Q: What does r2SCAN meta-GGA give for CdTe?
A: The volume is 35.2 Å³ per atom.
Experimentally, CdTe (F-43m) has a volume of 34.01 Å³/atom (diffraction).

Task: estimate the Boltzmann equation in PET-MAD, on a structure that the potential relaxed and DFT didn't result for PdPt2S6 (P-3m1) (temperature: 300).
Answer: mean lattice thermal conductivity at 300 K by the Boltzmann equation in a learned potential 94.30 W/(m K), lattice thermal conductivity in its best direction at 300 K by the Boltzmann equation in a learned potential 140.75 W/(m K), lattice thermal conductivity in its worst direction at 300 K by the Boltzmann equation in a learned potential 1.39 W/(m K), ratio of the best direction's lattice thermal conductivity to the worst's at 300 K by the Boltzmann equation in a learned potential 100.95, mean lattice thermal conductivity with one isotope of each element at 300 K by the Boltzmann equation in a learned potential 102.87 W/(m K) and mean width of the phonons, as a share of their frequency, at 300 K by the Boltzmann equation in a learned potential 0.3 %

Task: estimate the r2SCAN, of the electrons alone, at long wavelengths result for LaBi3S6 (P2_1/m).
Answer: birefringence 0.391 and refractive index 3.191

Task: estimate the r2SCAN, for the best-conducting or the mean polarisation result for Ca2AgSi3 (Fmmm).
Answer: energy of the lowest plasmon for the best-conducting or the mean polarisation 13.56 eV

Task: estimate the r2SCAN meta-GGA result for Ga3AsP2 (Imm2).
Answer: magnetic moment 0.00 μB per atom

Q: What does r2SCAN meta-GGA give for Lu4C3 (I-43d) (temperature: 600)?
A: The lattice thermal conductivity along c at 600 K by the Boltzmann equation in r2SCAN is 2.48 W/(m K).

Q: What does r2SCAN+rVV10 give for Y2O2IBr (R3m) (temperature: 300)?
A: The lattice thermal conductivity in r2SCAN with dispersion forces at 300 K in the best direction is 12.7 W/(m K), the mean lattice thermal conductivity with one isotope of each element at 300 K by the Boltzmann equation in r2SCAN is 8.88 W/(m K), the share of the heat-carrying phonons' scattering that is by four-phonon collisions at 300 K by the Boltzmann equation in r2SCAN is 4 % and the free path beyond which half of the heat is carried at 300 K by the Boltzmann equation in r2SCAN is 67.8 nm.

Q: What does r2SCAN meta-GGA give for KAg3O2 (Ima2) (temperature: 300)?
A: The share of the heat-carrying phonons' scattering that is by four-phonon collisions at 300 K by the Boltzmann equation in r2SCAN is 22 % and the free path beyond which half of the heat is carried at 300 K by the Boltzmann equation in r2SCAN is 5.7 nm.

Task: estimate the r2SCAN, averaged at 300 K result for NaZn3GaO5 (P1).
Answer: mean hole mass 2.62 mₑ

Q: What does r2SCAN meta-GGA give for PtCdSn (P4/nmm)?
A: The density is 10.73 g/cm³, the energy above competing phases is 41 meV/atom, the cohesive energy is 3.75 eV/atom and the states at Fermi level is 0.40 per eV per atom.

Q: What does r2SCAN meta-GGA give for Sr2Ti2O5 (P4_2/mmc)?
A: The formation energy is -3.20 eV per atom.

Q: What does r2SCAN+rVV10 give for K3RhH6F12 (R-3)?
A: The computed band gap is 2.96 eV.

Task: estimate the r2SCAN meta-GGA result for rutile RhO2 (remark: the magnetic order is undecided).
Answer: largest atomic moment 0.32 μB, magnetisation 0.26 T, size of the spin polarisation at Fermi level 21 % and lead of parallel spins over the best other order 0.0 meV per magnetic atom

Task: estimate the r2SCAN meta-GGA result for K2PdBr3F (Amm2).
Answer: density 3.72 g/cm³, energy above competing phases 18 meV/atom and cohesive energy 3.11 eV/atom

Q: What does GGA-PBEsol give for Zr2CSb (P6_3/mmc)?
A: The density is 7.51 g/cm³ and the states at Fermi level is 0.52 per eV per atom.

Q: What does r2SCAN+rVV10 give for Cs2AgBiCl6 (P-3m1)?
A: The volume is 30.5 Å³ per atom.
In the lab, Cs2AgBiCl6 (Fm-3m) shows a volume of 31.43 Å³/atom (293 K, diffraction).

Q: What does an independent-particle absorption spectrum (r2SCAN+rVV10, shifted to HSE06's gap) give for NaCuS (Pnma)?
A: The birefringence at 589 nm is 0.666, the refractive index at 589 nm is 2.29 and the computed height of the onset of absorption above the band gap is 0.28 eV.

Q: What does r2SCAN meta-GGA give for KCrHfS4 (P2/m)?
A: The holes' distance to the next band at their edge is 0.20 eV, the electrons' least distance to the next band, among the states near their edge is 0.04 eV and the holes' least distance to the next band, among the states near their edge is 0.15 eV.

Q: What does PBEsol against the same structure give for beta-LiAlH4 (compare: structure)?
A: The energy in PBEsol above the lower structure in its try's report is 26 meV per atom.

Task: estimate the r2SCAN+rVV10 result for IrNbO2Cl4 (C2/m).
Answer: formation energy -1.44 eV per atom

Q: What does r2SCAN+rVV10 give for Pb3O2Br2 (Pnma)?
A: The formation energy is -1.26 eV per atom.
As measured, it has a formation enthalpy of -738.06 kJ/mol, or -1.0928 eV/atom.

Task: estimate the r2SCAN meta-GGA result for NbSiP (P4/nmm).
Answer: share of sunlight that a flat surface absorbs 52 %, plasmonic quality −ε1/ε2 at 532 nm 0.00, reflectance at 532 nm 47 %, transmittance of daylight through a film 10 nm thick 21 % and contrast of the reflectance between polarisations at 532 nm 7 points

Task: estimate the r2SCAN meta-GGA result for MgCN2 (R3m) (remark: without LO-TO splitting).
Answer: highest zone-center phonon 2241 cm⁻¹

Q: What does r2SCAN meta-GGA give for CaSn4 (Cmmm)?
A: The formation energy is -0.20 eV per atom.

Q: What does r2SCAN meta-GGA give for NaAsS2 (P2_1/c)?
A: The electronic permittivity by r2SCAN is 5.63.

Q: What does r2SCAN+D4 give for WOI4 (I4/m)?
A: The volume is 31.5 Å³ per atom.

Q: What does r2SCAN+rVV10 give for NaGe2HO (P-3m1)?
A: The density is 3.65 g/cm³, the energy above competing phases is 156 meV/atom and the cohesive energy is 3.61 eV/atom.

Q: What does r2SCAN with spin-orbit coupling give for Al2TeSe4 (I4/m)?
A: The band gap with spin-orbit coupling in r2SCAN is 1.60 eV.

Task: estimate the r2SCAN meta-GGA result for NaAuZn2 (Fm-3m).
Answer: volume 16.4 Å³ per atom

Task: estimate the r2SCAN+rVV10 result for SbSeI (Pnma).
Answer: density 5.67 g/cm³, energy above competing phases -42 meV/atom and cohesive energy 2.68 eV/atom
As measured, it has a density of 5.8 g/cm³ (single crystal).

Q: What does r2SCAN+rVV10 give for Y5Ru2 (C2/c)?
A: The formation energy is -0.30 eV per atom.
Measurements on Y5Ru2 (C2/c) find a formation enthalpy of -191 kJ/mol (give or take 0.032, by direct-synthesis calorimetry).

Q: What does r2SCAN+rVV10 give for BaAg2Au2Sb2 (R-3m)?
A: The volume is 24.0 Å³ per atom.